Calculated properties

At the LDA level, V$_{3}$Ir (Fm$\bar{3}$m) shows a calculated VBM–CBM gap of 0.0 eV. In the lab, V3Ir (A15, Pm-3n) shows a band gap of 0 eV (a metal, no gap). At the DD-r2SCANH level, BaCuAgGeS$_{3}$Se (P1) shows a calculated VBM–CBM gap of 2.0 eV. According to TM, Ti$_{2}$Nb$_{4}$CN$_{5}$ (P3m1) has a calculated VBM–CBM gap of 0.0 eV. According to r2SCAN+SOC, Zr$_{2}$Pd$_{2}$Ag$_{2}$InAl (P$\bar{4}$m2) has a calculated VBM–CBM gap of 0.0 eV. At the GLLB-SC level, As4Se3 (Pnma) shows a calculated VBM–CBM gap of 2.2 eV. At the HSE06 level, YCo$_{2}$SiAs (I4mm) (constrained to the YCo$_{2}$SiP lattice) shows a calculated VBM–CBM gap of 0.0 eV. According to SCAN, MgBeC$_{4}$ (Cmmm) has a calculated VBM–CBM gap of 2.4 eV. According to HSE06, InGa$_{3}$As$_{4}$ (Pmm2) has a calculated VBM–CBM gap of 0.9 eV. Measurements on In0.25Ga0.75As (alloy, F-43m) find a band gap of 1.18 eV (film, strained on GaAs, optical measurement). According to DD-PBE0, ZnGa$_{4}$P$_{4}$S (R3m) has a calculated VBM–CBM gap of 2.2 eV. According to HSE06, Sr$_{3}$Zn$_{3}$Bi$_{2}$AsH$_{3}$ (R3) has a calculated VBM–CBM gap of 1.4 eV. According to r2SCAN, Mg$_{4}$Cd$_{3}$O$_{7}$ (I4/mmm) has a calculated VBM–CBM gap of 0.8 eV. According to PBEsol+D3(BJ), HgZnTe2 (P3m1) has a calculated VBM–CBM gap of 0.0 eV. According to HSE06, Ga$_{2}$N (P6$_{3}$mc) has a calculated VBM–CBM gap of 0.0 eV. According to HLE17, 1T-hafnium diselenide (-1.6% axial strain in the [11$\bar{2}$0] direction) has a calculated VBM–CBM gap of 0.7 eV. In the lab, unstrained HfSe2 (CdI2-type layered hexagonal, P-3m1) shows a band gap of 1.22 eV (single crystal, 300 K, optical absorption). At the HSE06 level, TiIn (Pnma) shows a calculated VBM–CBM gap of 0.0 eV. According to DD-RSH-CAM, RbMgH$_{2}$F (P4/mmm) (+0.75% axial strain in the [110] direction) has a calculated VBM–CBM gap of 5.5 eV. At the GW (G0W0 from r2SCAN) level, Ga4C3 (R-3m) (+1.6% biaxial strain in the (0001) plane) shows a calculated VBM–CBM gap of 1.1 eV. According to HSE12, Co2NiGe2 (R3m) has a calculated VBM–CBM gap of 0.0 eV. According to HSE06, tin sesquioxide (R$\bar{3}$) has a calculated VBM–CBM gap of 3.3 eV. At the revM11 level, PF5 (P63/mmc) (at 1 GPa) shows a calculated VBM–CBM gap of 15.8 eV. At the HSE06 level, HfMoTiN$_{3}$ (P$\bar{3}$m1) shows a calculated VBM–CBM gap of 0.0 eV. At the TASK level, 2H-WS2 (P63/mmc) (-1% uniaxial strain along [1-100]) shows a calculated VBM–CBM gap of 1.3 eV. As measured, unstrained WS2 (P63/mmc) has a band gap of 1.35 eV (indirect, bulk). At the HSE06 level, In$_{6}$AsPS$_{4}$ (C2/m) shows a calculated VBM–CBM gap of 0.0 eV. According to PBEsol, Cs$_{2}$RbAlF$_{6}$ (R$\bar{3}$) (constrained to the Cs$_{2}$RbRhF$_{6}$ lattice) has a calculated VBM–CBM gap of 6.3 eV.